ZnSnP2 (I-42d): calculated and measured properties

Lattice thermal conductivity at 300 K: calculated: Boltzmann equation in PET-MAD, on a structure that the potential relaxed and DFT didn't, by the Boltzmann equation in a learned potential 35.23 W/(m K) | measured: 4.2 W/(m K) (thermal conductivity, polycrystal, 300 K, flash thermal diffusivity)